We ran PET-OMat-S (machine-learned potential) on NaBe4P3 [R-3m] and found that its formation energy per atom is -0.4 eV per atom.
We ran r²SCAN on hexagonal NaC (sodium carbide) [P-62m, No. 189] (remark: without LO-TO splitting) and found that its highest phonon wavenumber at q = 0 (without LO–TO splitting) is 1921 cm-1. Experimentally, NaC (I41/acd) has a highest zone-centre phonon of 1845 cm⁻¹ (powder, Raman).
We ran SevenNet-0+D3(BJ) (machine-learned potential) on tetragonal Sr4SbTe2Cl [I4/mmm, No. 139] and found that its shear modulus (VRH average) is 13.75 GPa, its Young's modulus E in the Hill approximation is 36.31 GPa, its elastic constant C11 is 78.68 GPa, its elastic constant C12 is 18.19 GPa, its elastic constant C13 is 15.74 GPa and its elastic constant C33 is 52.19 GPa.
We ran PBEsol on hexagonal Zr2TaB6 [P6/mmm, No. 191] and found that its volumetric mass density is 8.163 g/cm3, its average nearest-neighbor distance is 2.022 angstrom, its cell length a is 5.422 angstrom, its length of lattice vector c is 3.421 angstrom and its Ta-site bond length averaged over the 12 nearest neighbours is 2.475 angstrom.
When LuCuO2 [R-3m] (+2% biaxial strain in the (10-10) plane) is calculated with r2SCAN+D3(BJ)-ATM, the strain energy Es is 10.24 meV per atom and the average in-plane stress (tensile positive) is 5.583 GPa.
When orthorhombic TiNbPtAl5 [Pmm2, No. 25] is calculated with PET-OMat-S (machine-learned potential), the bulk modulus B0 is 125 GPa.
We ran r²SCAN on orthorhombic Zn3Hg3SeTe5 [Pmm2, No. 25] (remark: without LO-TO splitting) and found that its highest phonon wavenumber at q = 0 (without LO–TO splitting) is 188 cm-1.
We ran r²SCAN on rhombohedral In2Al2P3As [R3m, No. 160] (+3% biaxial strain in the (0001) plane) and found that its strain energy Es is 20.05 meV per atom and its average in-plane stress (tensile positive) is 4.328 GPa.
We ran optB88-vdW on La2YTl3S3TeSe2 [P1] (remark: doubtful: it includes the strain energy of another functional's geometry) and found that its alloy formation enthalpy from the Cm parent compounds La3Tl3S3TeSe2 and Y3Tl3S3TeSe2 is 4.316 meV per atom.
We ran r2SCAN+D3(BJ) on hexagonal NdHI2 [P63/mmc, No. 194] and found that its volume is 28 Å³ per atom.
We ran HSE06 on orthorhombic HfTi2SiO8 [Cmm2, No. 35] and found that its formation energy per atom is -3.1 eV per atom.
When orthorhombic ZrZnInAl [Pmmm, No. 47] is calculated with MS-B86bl, the formation energy per atom is -0.4 eV per atom.
We ran PBEsol on trigonal NaInSnF6 [P312, No. 149] and found that its volume is 18 Å³ per atom.
When LiSr2AgSb2 [P-6m2] is calculated with HSE06, the electron band mass is 0.30 mₑ.
When rocksalt zirconium nitride [Fm-3m, No. 225] (+1.5% biaxial strain in the (111) plane) is calculated with PET-OMat-S (machine-learned potential), the strain energy Es is 6.344 meV per atom and the average in-plane stress (tensile positive) is 5.636 GPa.
When hexagonal KVI3 [P63/mmc, No. 194] is calculated with MACE-MPA-0 (machine-learned potential) (remark: not the ground state), the elastic constant C11 is 26.65 GPa, the elastic constant C12 is 10.81 GPa, the elastic constant C13 is 6.81 GPa, the elastic constant C33 is 29.27 GPa and the elastic constant C44 is -2.10 GPa.